{"compound": "inverse spinel O₄SnZn₂", "space_group": "Imma, No. 74", "method": "r2SCANh", "remark": "without LO-TO splitting", "highest zone-center phonon [cm⁻¹]": 665, "experiment": "O4SnZn2 (inverse spinel, Fd-3m): highest zone-centre phonon 667 cm⁻¹ (ceramic, 300 K, Raman spectroscopy)"}
{"compound": "CaGe₄O₉", "space_group": "C2, No. 5", "method": "r2SCANh", "remark": "without LO-TO splitting", "highest zone-center phonon [cm⁻¹]": 925}
{"compound": "NaTlS2", "space_group": "R-3m", "method": "r2SCANh", "remark": "without LO-TO splitting", "highest zone-center phonon [cm⁻¹]": 270}
{"compound": "In₄Se₄Sn", "space_group": "Pa3̄, No. 205", "method": "r2SCAN0", "remark": "without LO-TO splitting", "highest zone-center phonon [cm⁻¹]": 226}
{"compound": "NiO₄W", "space_group": "P2/c, No. 13", "method": "HSE06 hybrid DFT", "remark": "without LO-TO splitting", "highest zone-center phonon [cm⁻¹]": 915, "experiment": "highest zone-centre phonon 892 cm⁻¹ (monoclinic wolframite, single crystal, 300 K, polarized Raman scattering)"}
{"compound": "Ga₂Te₃", "space_group": "Cc, No. 9", "method": "HSEsol", "remark": "without LO-TO splitting", "highest zone-center phonon [cm⁻¹]": 241}
{"compound": "antifluorite K₂Te", "method": "r2SCAN+rVV10", "remark": "without LO-TO splitting", "highest zone-center phonon [cm⁻¹]": 115}
{"compound": "Sr2Cu(OH)6", "space_group": "P21/c", "method": "r2SCAN+U", "remark": "without LO-TO splitting", "highest zone-center phonon [cm⁻¹]": 3689}
{"compound": "BeO₄S", "space_group": "I4̄, No. 82", "method": "r2SCANh", "remark": "without LO-TO splitting", "highest zone-center phonon [cm⁻¹]": 1158}
{"compound": "Li4Mo3O8", "space_group": "C2", "method": "r2SCAN+U", "remark": "without LO-TO splitting", "highest zone-center phonon [cm⁻¹]": 692}
{"compound": "Ba₂CuO₆Te", "space_group": "I4/mmm, No. 139", "method": "r2SCAN+U", "remark": "without LO-TO splitting", "highest zone-center phonon [cm⁻¹]": 709}
{"compound": "hexagonal DyInO₃", "method": "r2SCAN+rVV10", "remark": "without LO-TO splitting", "highest zone-center phonon [cm⁻¹]": 649}